Calculations on Al3Cu5 (P2/m) with SevenNet-0 (machine-learned potential) yield a bulk modulus B0 of 133 GPa.
With DFT (PBEsol), we obtain for HfSiO4 (C2/m) a density ρ of 6.295 g/cm3, an average nearest-neighbor distance ⟨dNN⟩ of 1.750 Å, a lattice constant a of 12.05 Å, a b lattice parameter of 3.727 Å, a unit-cell edge length c of 6.892 Å and a β (conventional cell) of 112.7 °. Experiment gives HfSiO4 (hafnon, I41/amd) a density of 6.97 g/cm³ (calculated from X-ray cell, synthetic).
Calculations on ReMoS4 (P-6m2) with rev-vdW-DF2 yield an average volume per atom of 18 Å³/atom.
Calculations on Sn2Si4C5Ge (Pm) with PET-OMAD-S (machine-learned potential) yield a modulus of rigidity (Hill average) of 104.3 GPa, an aggregate Young's modulus Y (VRH) of 252.7 GPa, a ν_VRH of 0.211, a longitudinal wave speed cL in a polycrystal of 7.518 km/s, a polycrystalline shear wave velocity of 4.549 km/s and an elastic-constant Debye temperature TD of 632.7 K.
With MACE-MPA-0 (machine-learned potential), we obtain for CTiO4 (F-43m) a longitudinal wave speed cL in a polycrystal of 8.903 km/s, a polycrystalline shear wave velocity of 3.522 km/s and an elastic-constant Debye temperature TD of 467.1 K.
With PBE+D3, we obtain for a two-dimensional structure of CdI2 (ε_biax = +1.6% in plane) a ΔE vs. the undeformed cell of 3.061 meV atom⁻¹ and a mean normal membrane stress (tension positive) of 0.570 N/m.
Calculations on cubic Mo4GaSe8 with DFT (PBEsol) yield an average volume per atom of 20 Å³/atom. Experimentally, it has a volume of 20.42 Å³/atom (300 K, diffraction).
Calculations on TiS2 (P-3m1) with PBE+D3(BJ) yield an average volume per atom of 18 Å³/atom. Measurements on TiS2 (P-3m1) find a volume of 19.14 Å³/atom (diffraction).
With DFT (PBEsol), we obtain for MgGeTi2O6 (R3) ((11-20) in-plane biaxial strain of +3%) a ΔE vs. the undeformed cell of 10.40 meV atom⁻¹ and a mean in-plane stress (negative in compression) of 5.192 GPa.
With DFT (PBEsol), we obtain for RbMnSb (P4/nmm) (+3% biaxial strain in the (001) plane) an average volume per atom of 31 Å³/atom. Experiment gives unstrained RbMnSb (P4/nmm) a volume of 31.60 Å³/atom (diffraction).
With DFT (PBE), we obtain for MnFePtNi9 (P4mm) an average DOS within approximately ±0.4 eV of the Fermi level of 1.107 states/eV per atom, a spin polarisation near the Fermi level of -36.94 % and a largest local magnetic moment (spin contribution) of 3.251 Bohr magnetons.
Calculations on B2NP (P-6m2) with DFT-LDA yield an average volume per atom of 12 Å³/atom.